First-principles data

ZnAl2SnN4 (space group Pm, no. 6) by DFT-r2SCAN => bulk elastic modulus 178 GPa
Al7Mn2 (space group C2/m, no. 12) by PET-OMat-S (machine-learned potential) => bulk elastic modulus 110 GPa
PbSbAsO6 (space group P312, no. 149), on the lattice of BaSbAsO6 by MACE-MPA-0 (machine-learned potential) => bulk elastic modulus 71 GPa
VRuGa (space group P63/mmc, no. 194), on the lattice of VNiGa by DFT-HSE06 => bulk elastic modulus 310 GPa
Cr4Mg (space group I4/m, no. 87), on the lattice of Cr4Al by PET-OMat-S (machine-learned potential) => bulk elastic modulus 211 GPa
ordered YAs0.5Sb0.5 (space group P4/mmm, no. 123) by SevenNet-0 (machine-learned potential) => bulk elastic modulus 67 GPa
ordered GaAs0.75P0.25 (space group P-43m, no. 215) by PET-OMAD-S (machine-learned potential) => bulk elastic modulus 67 GPa
D022 TiAl3 by DFT (LDA) => bulk elastic modulus 116 GPa; vs experiment: bulk modulus = 97 GPa (ultrasonic pulse echo)
Pd8Zn2Bi (space group C2/m, no. 12) by PET-OMat-S (machine-learned potential) => bulk elastic modulus 134 GPa
ZnY2Pd3 (space group P4/mmm, no. 123) by PET-OMat-S (machine-learned potential) => bulk elastic modulus 94 GPa
K2CdH4 (space group I4/mmm), on the lattice of K2MgH4 by SevenNet-0 (machine-learned potential) => bulk elastic modulus 29 GPa
Zr5Ge (space group P-62m) by DFT-PBEsol => bulk elastic modulus 107 GPa